DFT results

1. monoclinic TiSnSSe$_3$ (Cm, No. 8): HSE06+D3(BJ) computed bandgap energy 0.84 eV
2. tetragonal CuIn$_3$P$_2$Se$_2$ (P-4m2, No. 115): DFT-HSE06 average electron effective mass 0.08 m_e
3. Ge3Pb2C3 (Fmm2): MS2 computed bandgap energy 0.00 eV
4. rock salt YN: r2SCAN+rVV10 atomic volume 14.6 Å³ per atom [measured: volume = 14.50 Å³/atom (diffraction)]